First-principles data

[PBEsol] Al4GaAg3Sr2 (P-4m2): mean density of states in a window of roughly ±0.4 eV centred on E_F = 0.462 states/eV per atom
[PBEsol] NiCo2Fe4Mn3 (Pmmm) (remark: doubtful): net magnetization = 0.27 Bohr magnetons per atom
[PET-OMat-S+D3(BJ) (machine-learned potential)] BiSb3Te6 (Pm): incompressibility = 30 GPa; vs experimental value: Bi0.5Sb1.5Te3 (alloy, R-3m): bulk modulus 43.7 GPa (initial sample before powdering, 4 mass% excess Te, ultrasonic)
[GAM] Heusler SnNi2Nb: mean density of states in a window of roughly ±0.2 eV centred on E_F = 0.635 states/eV per atom, mean Fermi velocity ⟨v_F⟩ = 3.752 10⁵ m/s
[HSEsol] ScOBr (Pmmn) (remark: doubtful): hole eff. mass (directional harmonic avg.) = 1.486 m_0
[HSE06] MoZrTi2C4(11-20) surface (R3m), thickness t = 4.7 Å: calculated E_g = 0.00 eV
[PBEsol] Pt6ScMg8 (R-3): mean density of states in a window of roughly ±0.4 eV centred on E_F = 0.389 states/eV per atom, arithmetic mean of the Voigt and Reuss shear moduli = 40.12 GPa, modulus of elasticity (Hill average) = 105.6 GPa, C11 = 147.8 GPa, C12 = 73.08 GPa, C13 = 62.54 GPa
[HSE06] monoclinic wolframite-type WCuO4 (remark: not the ground state): maximum atom-resolved spin moment = 0.790 μ_B; vs experimental value: WCuO4 (P-1): ordered moment 0.67 μB (for Cu)
[PBEsol] Heusler Co2FeGe, germanium-site silicon, substitution level 1/8: mean density of states in a window of roughly ±0.4 eV centred on E_F = 1.120 states/eV per atom, DOS spin polarization near E_F = -66.29 %, cell spin magnetic moment = 43.37 μ_B, maximum atom-resolved spin moment = 2.801 μ_B
[vdW-DF2] CoY3Te(110) surface (P2_1/m), thickness t = 6.9 Å: E_vac − E_F = 3.57 eV
[r2SCAN] SnNb8(110) surface (I4/mmm), thickness t = 13.9 Å: calculated E_g = 0.00 eV
[HSE06] In2CrAlO6 (R3), Si substituting for Al, 1 in 4 (remark: doubtful: it includes the strain energy of another functional's geometry): energy of substitution = 2.99 eV
[SevenNet-l3i5 (machine-learned potential)] Zn3P2O8 (P-1): formation enthalpy = -1.91 eV per atom; vs experimental value: Zn3P2O8 (phase not stated): formation enthalpy -2892 kJ/mol (298 K)
[HSE06] AlNiPt2Co2, (110)-oriented film, ca. 8 Å thick, outermost aluminum exchanged for copper: calculated E_g = 0.00 eV
[HISS] MgIn8 (I4/mmm), Sn substituting for Mg, 1 in 4: mean density of states in a window of roughly ±0.4 eV centred on E_F = 0.399 states/eV per atom
[PBEsol] Lu3Li3Se5S (Cm): v_L (polycrystal) = 3.745 km/s, transverse elastic wave velocity in the polycrystal = 2.217 km/s, Debye characteristic temperature from elastic data = 265.4 K
[BEEF-vdW] Zr3ScY2N6(010) surface (C2/m), thickness t = 14.7 Å (remark: doubtful: it includes the strain energy of another functional's geometry): specific surface energy = 2.33 J m⁻²
[PBEsol] Cd4SeSTe2 (I-4): v_L (polycrystal) = 3.494 km/s, transverse elastic wave velocity in the polycrystal = 1.638 km/s, Debye characteristic temperature from elastic data = 176.5 K
[PBEsol] GaP (P4_2/mnm): formation enthalpy = -0.32 eV per atom; vs experimental value: GaP (sphalerite, F-43m): formation enthalpy -24.8 kcal/mol (298 K, from cell with red phosphorus, emf)
[AM05] Hg4S3Te (Pmn21) (remark: doubtful: it includes the strain energy of another functional's geometry): formation enthalpy = -0.13 eV per atom
[r2SCAN] BiCa2I (R-3m), neutral missing iodine atom, 28-atom host supercell: mean radial displacement of the defect's first coordination shell (positive outward) = 0.003 Å, maximum atomic displacement in the host lattice = 0.039 Å
[r2SCAN] SnLa, (001)-oriented film, ca. 13 Å thick, outermost lanthanum exchanged for europium: calculated E_g = 0.00 eV
[MS-PBEl] Sn3Pd12Ca (P4/mmm), tin-site antimony (site 2 of 2), substitution level 1/6 (remark: doubtful: it includes the strain energy of another functional's geometry): energy of substitution = 0.27 eV
[r2SCAN+rVV10] AgSeO3 (P2_1/m), 2D sheet, 2 layers thick: mean density of states in a window of roughly ±0.2 eV centred on E_F = 0.597 states/eV per atom
[r2SCAN+SOC] SnAuPd(110) surface (I4mm), thickness t = 10.0 Å (remark: doubtful: it includes the strain energy of another functional's geometry): specific surface energy = 0.54 J m⁻²
[HISS+SOC] In3Au, (100)-oriented film, ca. 10 Å thick: mean density of states in a window of roughly ±0.2 eV centred on E_F = 0.379 states/eV per atom
[r2SCAN] LiCoC4O4 (P-43m), B substituting for C, 12.5% B: cell spin magnetic moment = 1 μ_B, maximum atom-resolved spin moment = 0.502 μ_B
[PBEsol] ZnLiPO4 (I-4): electron band mass = 0.53 m_0
[r2SCAN] Sc12SbAsSe10 (C2/m): formation enthalpy = -1.75 eV per atom
[r2SCAN+D3(BJ)-ATM] InAg3La3 (P-1), neutral boron interstitial, 28-atom host supercell: mean density of states in a window of roughly ±0.4 eV centred on E_F = 0.897 states/eV per atom
[r2SCAN] InAlSe3, neutral Se vacancy (next to 3 Al) in a sheet, 45-atom cell: calculated largest energy gap near the Fermi level = 0.765 eV, calculated ε(lowest unoccupied) − ε(highest occupied) = 0.765 eV
[r2SCAN-L] Al3In3P4As2 (P3m1), phosphorus-site sulfur (site 4 of 4), substitution level 1/12 (remark: doubtful: it includes the strain energy of another functional's geometry): energy of substitution = 0.37 eV